Simulation summary

With r2SCAN, we obtain for CrPt4 in P-1 (-1.2% biaxial strain in the (100) plane) a calculated Eg of 0.00 eV.

With HSE06, we obtain for MnCs2F4 in I4/mmm, #139 (remark: not the ground state) a θD from the mean sound velocity of 215.6 K.

With PBEsol, we obtain for W2Nb in Fd-3m, #227 an incompressibility of 262 GPa.

With vdW-DF2, we obtain for Ga2AgCuTa4 in Pm, #6 a DOS within ~0.2 eV of EF of 0.498 states/eV per atom.

With rev-vdW-DF2, we obtain for Sc2MgS4 in R-3m, #166 (keeping the MgAl2S4 lattice) a hole conductivity effective mass (directional harmonic mean) of 1.043 m0.

Calculations on AlInAsSb in P2_1/m, #11 with PET-OMat-S (machine-learned potential) yield a formation energy of -0.04 eV per atom.

Calculations on cubic TiPbO3 in Pm-3m, #221 with r2SCAN yield a volume per atom of 12.2 Å³ per atom. Experiment gives TiPbO3 (P4mm) a volume of 12.66 Å³/atom (90 K, diffraction).

Calculations on Pd5Fe3 in Cmmm, #65 (alternating spin-up and spin-down (100) planes) with r2SCAN yield a volume per atom of 14.1 Å³ per atom.

Calculations on NiPtBa2Sb2 in P-6m2, #187 with r2SCAN yield a calculated Eg of 0.00 eV.

Calculations on FrCrS2 in R-3m (spins up-up-down-down) with HSE06 yield a maximum site-projected spin moment of 2.845 μ_B and an energy relative to the ferromagnetically initialized state of 62.55 meV per Cr atom.

With r2SCAN, we obtain for CrMo2NbN4 in P3m1, #156 a density ρ of 8.359 g cm⁻³, an average nearest-neighbour interatomic distance of 2.132 Å and a length of lattice vector a of 2.847 Å.

With PET-OMat-S (machine-learned potential), we obtain for Y3SiN in Pm-3m, #221 an incompressibility of 92 GPa.